{"compound": "BN", "space_group": "F-43m", "experimental value": "band gap = 6.4 eV (zincblende, 300 K)", "method": "hybrid DFT (HSE06)", "theoretical band gap [eV]": 5.78}
{"compound": "Ti5Al2C3", "space_group": "R-3m", "system": "+3% biaxial strain in the (0001) plane", "method": "revTPSS", "theoretical band gap [eV]": 0.00}
{"compound": "Ti2InN", "space_group": "P63/mmc", "system": "-2.25% uniaxial strain along [11-20]", "experimental value": "unstrained Ti2InN (Cr2AlC type, P63/mmc): band gap = 0 eV (a metal, no gap)", "method": "DFT (PBEsol)", "theoretical band gap [eV]": 0.00}
{"compound": "ordered Al0.5Ga0.5BAs2", "space_group": "P-42m", "method": "PBE0@PBE", "theoretical band gap [eV]": 1.95}
{"compound": "wurtzite GaN", "space_group": "P63mc", "system": "+1.5% biaxial strain in (0001), no Poisson relaxation", "experimental value": "unstrained GaN (wurtzite, P63mc): band gap = 3.39 eV (298 K)", "method": "PBE0@PBE", "theoretical band gap [eV]": 3.33}
{"compound": "BaAl2SnO6", "space_group": "P4/mmm", "method": "DFT (PBEsol)", "theoretical band gap [eV]": 0.00}
{"compound": "HIIn2Se2", "space_group": "Pmm2", "system": "fixed Y2Se2HI cell", "method": "DFT (LDA)", "theoretical band gap [eV]": 0.00}
{"compound": "AlInO3", "space_group": "R3c", "method": "GW (G₀W₀@PBE)", "theoretical band gap [eV]": 4.10}
{"compound": "cubic perovskite KSnI3", "space_group": "Pm-3m", "system": "at 2 GPa", "method": "LDA (VWN)", "theoretical band gap [eV]": 0.00}
{"compound": "ordered In0.5Ga0.5N", "space_group": "P3m1", "system": "+2% biaxial strain in (10-10), no Poisson relaxation", "experimental value": "In0.5Ga0.5N (alloy, wurtzite, P63mc): band gap = 1.75 eV (film, 295 K, optical absorption)", "method": "DFT (PBEsol)", "remark": "doubtful: the gap is so narrow that the bands may be crossed or inverted", "theoretical band gap [eV]": 0.08}
{"compound": "Ge2H2O3", "space_group": "R-3", "system": "strained +1.5% in shear between [11-20] and [1-100]", "method": "rev-vdW-DF2", "theoretical band gap [eV]": 4.24}
{"compound": "ordered In0.75Ga0.25Te", "space_group": "P3m1", "system": "(0001)-plane biaxial strain: -1%", "method": "r2SCAN+D3(BJ)", "theoretical band gap [eV]": 0.77}
{"compound": "high-temperature clinoenstatite (MgSiO3)", "space_group": "C2/c", "system": "+1.5% biaxial strain in the (001) plane", "experimental value": "unstrained MgSiO3 (enstatite, Pbca): band gap = 8.8 eV (300 K, normal-incidence specular reflectance)", "method": "r2SCAN+rVV10", "theoretical band gap [eV]": 5.34}
{"compound": "ordered Si0.25Sn0.25Ge0.5O2", "space_group": "Cmmm", "method": "hybrid DFT (HSE06)", "theoretical band gap [eV]": 3.73}
{"compound": "TiSiC2", "space_group": "R3m", "system": "-0.75% biaxial strain in the (0001) plane", "method": "DFT (PBE)", "theoretical band gap [eV]": 1.27}
{"compound": "ordered HfS0.4Se1.6", "space_group": "P3m1", "experimental value": "HfS0.4Se1.6 (alloy, CdI2-type layered hexagonal, P-3m1): band gap = 1.35 eV (300 K, optical absorption)", "method": "DFT (PBE)", "theoretical band gap [eV]": 0.31}